Computed values

According to r2SCANh, monoclinic BiSrO₃ has a magnetic moment of 0.00 μB per atom.

According to r2SCAN, Cu3BSe4 (space group I-42m) has a calculated bandgap of 0.00 eV.

At the r2SCAN level, Al₂CuLi₅ (space group Pbam, #55) shows a formation energy from the elements of -0.11 eV atom⁻¹.

At the r2SCAN+rVV10 level, AlPbIO₆ (space group P312, #149) shows a density of 6.34 g cm⁻³, a formation energy with respect to competing phases of -35 meV per atom and a cohesive energy of 4.30 eV atom⁻¹.

At the Boltzmann equation in r2SCAN level, SnF2 (space group P41212) (remark: relaxed again into space group P2_12_12_1, with a volume 10% smaller than its try's) shows an average frequency-normalised phonon linewidth at 300 K (Boltzmann transport, r2SCAN) of 16.90 %.

According to r2SCAN, a (100)-oriented surface of Cd₂MgSe₂S (space group Cmc2₁, #36) has a surface energy of 0.36 J m⁻².

According to r2SCAN+rVV10, the (112) surface of NaCd3 (space group Fm-3m) has a surface energy of 0.60 J m⁻².

According to r2SCAN, Sc₄SeS₄ (space group C2/m, #12) has a r2SCAN resistivity of a square wire of width 8 nm at 300 K, including any spin-orbit correction of 55.5 μΩ cm, a Drude momentum relaxation time of electrons at 300 K in r2SCAN, with any spin-orbit coupling correction included of 9.1 fs, a r2SCAN Ziman electron-phonon resistivity at 77 K, SOC-corrected where applicable of 5.63 μΩ cm, a r2SCAN plasma energy including any spin-orbit correction of 3.43 eV, a phonon-limited temperature coefficient of resistivity α (300 K) of 0.379 % per K and a ρ_max/ρ_min over directions (r2SCAN, SOC-corrected where applicable) of 1.45.

According to r2SCAN+rVV10, a (112̄4)-oriented surface of AuRbTe (space group P6₃/mmc, #194) has a VBM depth below vacuum of 3.81 eV.

At the Boltzmann equation in r2SCAN+U level, Cu₃Mo₂O₁₀H₂ (space group P1̄, #2) shows a coherence fraction κ_C/κ_L at 300 K (r2SCAN+U, BTE) of 19.47 % and a r2SCAN+U BTE mode-averaged phonon linewidth normalized by frequency at 300 K of 3.97 %.

According to r2SCAN, ScYO₃ (space group Ibca, #73) has a magnetic moment of 0.00 μB per atom.

According to HSE06, Sb₃AsS₆ (space group Pmc2₁, #26) has a calculated minimum direct energy gap of 1.48 eV.

According to r2SCAN, antiperovskite InLa₃N (space group Pm3̄m, #221) has an electron–phonon coupling constant times mean square phonon energy (r2SCAN, including any spin–orbit correction) of 129 meV² and a r2SCAN logarithmically averaged phonon energy ħω_log, with the spin-orbit coupling correction if any of 14.1 meV.

According to r2SCAN+rVV10, TcTa₈ (space group I4/mmm, #139) has a magnetic moment of 0.00 μB per atom.

At the HSE06 level, CdZn3S4 (space group P-43m) shows a calculated minimum direct energy gap of 2.88 eV, a density of 4.27 g cm⁻³ and a formation energy with respect to competing phases of 16 meV per atom. When Cd0.25Zn0.75S (alloy, P63mc) is measured, the band gap is 3.2 eV (film, optical absorption).

At the Boltzmann equation in r2SCAN level, HgAg₂GeTe₃S (space group Cm, #8) shows an average frequency-normalised phonon linewidth at 300 K (Boltzmann transport, r2SCAN) of 8.17 %.

According to r2SCANh, Na₃B₃As₂O₉ (space group P2₁/c, #14) has a mean atomic volume of 12.1 Å³/atom.

According to r2SCAN, ZnCu₂Zr (space group Fm3̄m, #225) has a room-temperature resistivity of 20.6 μΩ cm.

At the r2SCAN level, SrAsP₂ (space group C2/m, #12) shows a magnetic moment of 0.00 μB per atom.

At the r2SCAN level, Cu₃Si (space group P6₃/mmc, #194) shows a density of 7.82 g cm⁻³, a formation energy with respect to competing phases of 23 meV per atom, a cohesive energy of 4.14 eV atom⁻¹ and a total density of states (TDOS) at E_F of 0.25 per eV per atom.

At the HSE06 with spin-orbit coupling where it matters, at 300 K level, TaAuCa₂O₆ (space group P2₁/m, #11) shows a hole density-of-states effective mass (HSE06) of 3.01 mₑ.

At the an optimally tuned hybrid with spin-orbit coupling level, Nb₂CaO₄ (space group Pbcm, #57) shows a calculated bandgap of 2.02 eV.

At the r2SCAN level, D03 Co₃Fe shows a mean atomic volume of 11.2 Å³/atom.

According to r2SCAN, the (11-20) surface of Dy2Mn12P7 (space group P-6) has a surface energy of 1.62 J m⁻².

At the r2SCAN level, WMgSr₂O₆ (space group I4/m, #87) (remark: without LO-TO splitting) shows a highest Γ-point phonon frequency of 853 cm^-1. Experimentally, WMgSr2O6 (I4/m) has a highest zone-centre phonon of 857 cm⁻¹ (powder, Raman).

According to Boltzmann equation in r2SCAN, MgGeO₃ ilmenite has an off-diagonal share of the lattice thermal conductivity at 300 K from r2SCAN Boltzmann transport of 2.00 %, a κ_ph anisotropy ratio (max/min, 300 K, r2SCAN-BTE) of 1.26, a worst-direction phonon thermal conductivity k_ph at 300 K (Boltzmann transport, r2SCAN) of 14.46 W/m-K, an average frequency-normalised phonon linewidth at 300 K (Boltzmann transport, r2SCAN) of 1.20 %, a lattice thermal conductivity (κ_xx + κ_yy + κ_zz)/3 at 300 K (r2SCAN, BTE) of 16.97 W/m-K and a r2SCAN orientationally averaged lattice thermal conductivity κ_lat for 20 nm grains at 300 K of 5.63 W/m-K.

According to PBEsol, with the gap widened to HSE06's, AlN has an electronic part of the relative permittivity after widening the bandgap to that of HSE06 of 4.0 and a static dielectric constant ε_0 with a scissor correction to the HSE06 gap of 7.7.

At the HSE06 level, SnLa₂Se (space group I4₁/amd, #141) shows a Λ at κ_cum/κ_L = 0.5 (HSE06 phonon BTE, 300 K) of 42.5 nm and a 4-phonon scattering normalised by total scattering for heat-transporting modes at 300 K (phonon Boltzmann equation, HSE06 hybrid DFT) of 15.3 %.

At the rev-vdW-DF2 level, Y₆C₃Te₂ (space group P3̄m1, #164) shows a density of 5.59 g cm⁻³.

According to r2SCAN, a (111)-oriented surface of GaLiK₂F₆ (space group Fm3̄m, #225) has a VBM depth below vacuum of 7.18 eV.

At the r2SCAN+rVV10 level, Al₄Ta₂C₅ (space group R3̄m, #166) shows a calculated bandgap of 0.00 eV.

According to HSE06, KPt4O8 (space group C2/m) (remark: without scattering by spins) has a κ_ph(300 K) along a from HSE06 Boltzmann transport calculations of 31.56 W/m-K, a phononic thermal conductivity κ_ph parallel to the crystallographic b axis at 300 K from the BTE at the HSE06 level of 26.46 W/m-K, a lattice thermal conductivity along the c axis at 300 K (BTE, HSE06) of 5.83 W/m-K, an isotropic average of κ_l at 300 K in the absence of isotopic disorder (HSE06 Boltzmann transport calculation) of 19.16 W/m-K and a HSE06 BTE lattice thermal conductivity κ_L in the best-conducting direction at 300 K of 31.58 W/m-K.